DFT results

Q: What does RPBE give for cubic Nb₄C₃N (space group Pm-3m)?
A: The bulk modulus is 289 GPa.

Task: estimate the DFT (PBEsol) result for rhombohedral Cd₂SeTe (space group R3m) (in the unit cell of Hg₂SeTe).
Answer: bulk modulus 42 GPa

Q: What does AM05 give for monoclinic magnesium cadmium zinc oxide (Mg₂CdZnO₄) (space group Pm)?
A: The bulk modulus is 119 GPa.

Task: estimate the DFT-LDA result for cubic In₄SbN₃ (space group P-43m).
Answer: bulk modulus 102 GPa

Q: What does PET-OMAD-S (machine-learned potential) give for orthorhombic NbTaAsSb (space group Imm2)?
A: The bulk modulus is 155 GPa.

In experiments on unstrained HgTe (F-43m), the bulk modulus is 45.5 GPa.
Task: estimate the PET-OMAD-S (machine-learned potential) result for wurtzite mercuric telluride (in the unit cell of CdTe).
Answer: bulk modulus 41 GPa

Task: estimate the MACE-MPA-0 (machine-learned potential) result for HfNb (space group C2/m).
Answer: bulk modulus 115 GPa

Experimentally, ZnTe (F-43m) has a bulk modulus of 51 GPa.
Task: estimate the LDA+U result for ZnTe (space group F-43m).
Answer: bulk modulus 56 GPa

Experiment gives HfN (Fm-3m) a bulk modulus of 260 GPa.
Task: estimate the DFT-LDA result for B1 hafnium mononitride.
Answer: bulk modulus 310 GPa

Q: What does DFT (PBEsol) give for rhombohedral Al₂NP (space group R3m)?
A: The bulk modulus is 111 GPa.

Task: estimate the MACE-MPA-0 (machine-learned potential) result for trigonal In₆NP₂As₃ (space group P3m1).
Answer: bulk modulus 62 GPa

Task: estimate the SevenNet-l3i5 (machine-learned potential) result for WSiC2 (space group P3m1).
Answer: bulk modulus 244 GPa

Task: estimate the Stillinger-Weber (force field) result for trigonal Hg₄SeTe₃ (space group P3m1).
Answer: bulk modulus 44 GPa

Q: What does DFT (PBE) give for AuCu3-type In₃Y?
A: The bulk modulus is 54 GPa.

Task: estimate the DFT-LDA result for GaBP2 (space group P-6m2).
Answer: bulk modulus 56 GPa

Q: What does MACE-MPA-0 (machine-learned potential) give for Sc3Al2N5 (space group Immm)?
A: The bulk modulus is 218 GPa.

Q: What does DFT (PBE) give for trigonal cesium gold selenide (CsAu₃Se₂) (space group P-3m1)?
A: The bulk modulus is 7 GPa.

In experiments on NbC (Fm-3m), the bulk modulus is 320 GPa (298 K, isothermal).
Task: estimate the PET-OMAD-S (machine-learned potential) result for cubic niobium(IV) carbide (space group F-43m).
Answer: bulk modulus 206 GPa

Q: What does MACE-MPA-0 (machine-learned potential) give for SrSc2PbO6 (space group P4/mmm)?
A: The bulk modulus is 125 GPa.

Task: estimate the SevenNet-l3i5 (machine-learned potential) result for tetragonal Nb-Ta-Co compound NbTaCo₆ (space group P4/mmm).
Answer: bulk modulus 232 GPa

Task: estimate the DFT (PBEsol) result for cubic Ni-Pt compound Ni₃Pt (space group Pm-3m) (in the unit cell of Ni₃Fe).
Answer: bulk modulus 371 GPa

Experimentally, AlAs (zincblende, F-43m) has a bulk modulus of 77 GPa.
Task: estimate the DFT-LDA result for wurtzite aluminum arsenide (space group P6₃mc).
Answer: bulk modulus 76 GPa

Q: What does MACE-MPA-0+D3(BJ) (machine-learned potential) give for Al4TeSe2S (space group P31m)?
A: The bulk modulus is 31 GPa.

Task: estimate the PET-OMat-S (machine-learned potential) result for hexagonal indium gallium aluminum arsenide (InGaAlAs₃) (space group P6₃mc).
Answer: bulk modulus 57 GPa

As measured, GaP (F-43m) has a bulk modulus of 89.3 GPa.
Q: What does GFN1-xTB (tight binding) give for wurtzite gallium(III) phosphide (space group P6₃mc)?
A: The bulk modulus is 69 GPa.

Q: What does EAM (force field) give for orthorhombic Ti-Mo-Al compound Ti₃MoAl₈ (space group Imm2)?
A: The bulk modulus is 56 GPa.

As measured, Ti (P63/mmc) has a bulk modulus of 106.4 GPa (300 K).
Task: estimate the DFT (PBE) result for alpha-Ti (space group P63/mmc).
Answer: bulk modulus 112 GPa

Q: What does PET-MAD-S 1.6 (machine-learned potential) give for TaWMo2N4 (space group Pmm2)?
A: The bulk modulus is 280 GPa.

Task: estimate the DFT (r2SCAN) result for orthorhombic SnSi₃O₈ (space group Immm).
Answer: bulk modulus 272 GPa

Q: What does r2SCAN+D3(BJ) give for cubic Li-Ag compound Li₃Ag (space group Fm-3m)?
A: The bulk modulus is 28 GPa.

In experiments on MgY (Pm-3m), the bulk modulus is 42 GPa (Voigt average from measured stiffnesses).
Task: estimate the RPBE result for hexagonal Mg-Y compound MgY (space group P-6m2).
Answer: bulk modulus 32 GPa

Task: estimate the DFT-LDA result for trigonal silicon disulfide (space group P3₂21).
Answer: bulk modulus 41 GPa